Simulation summary

## Th2S3 in Pnma
PBE0 results
mean atomic volume: 23 A^3/atom
measured: volume 23.61 Å³/atom (diffraction)

## Ga4Mn in Im-3m, No. 229
B3LYP results
mean atomic volume: 19 A^3/atom